First-principles data

Ga5AlSb6 (space group C222) by HSE06 -> calculated VBM–CBM gap 0.9 eV
MgZn4Se5 (space group I-4m2), -4.5% biaxial strain in the (001) plane, other dimensions held by HISS -> calculated VBM–CBM gap 3.4 eV
MoN2 (molybdenum dinitride) (space group P6_3/mmc) by BLYP -> calculated VBM–CBM gap 1.1 eV
RhRu (space group Pm-3m), fixed RhAl cell by MS-PBEl -> calculated VBM–CBM gap 0.0 eV
Ga3P2Sb (space group I-4m2), +2.4% biaxial strain parallel to (001), zero out-of-plane strain by HSE06 -> calculated VBM–CBM gap 1.1 eV [lab value: Ga3P2Sb (alloy, F-43m): band gap = 1.7 eV (film, spectroscopic ellipsometry)]
Ba2TaO4 (space group I4/mmm), at 2 GPa by HSE06 -> calculated VBM–CBM gap 0.0 eV
ScSi2NbO8 (space group I-4m2) by DD-r2SCANH -> calculated VBM–CBM gap 5.2 eV
Mg3HgZn4Te8 (space group P3m1) by HSE06 -> calculated VBM–CBM gap 1.5 eV
MgP2 (space group Pna2_1) by PBEsol -> calculated VBM–CBM gap 1.2 eV
In5GaSe3S3 (space group P3m1), +2.25% biaxial strain parallel to (0001), zero out-of-plane strain by r2SCAN+D3(BJ) -> calculated VBM–CBM gap 0.7 eV
YInW2O8 (space group P-3m1) by DD-r2SCANH (remark: doubtful: the result may owe much to the strain of another method's geometry) -> calculated VBM–CBM gap 6.5 eV
Mo2SSe2Te (space group R3m), +1.2% equibiaxial strain in (0001) by HSE06+D3(BJ) -> calculated VBM–CBM gap 0.6 eV
Ga8As5Sb3 (space group R3m), on the lattice of Al8As5Sb3 by r²SCAN -> calculated VBM–CBM gap 0.0 eV
Rb2LuBiS4 (space group P2/m), at 4 GPa by DSH -> calculated VBM–CBM gap 3.3 eV
BaP3 (space group C2/m) by r²SCAN -> calculated VBM–CBM gap 0.8 eV
CdZn4Se4Te (space group R3m) by r2SCANh+SOC -> calculated VBM–CBM gap 0.5 eV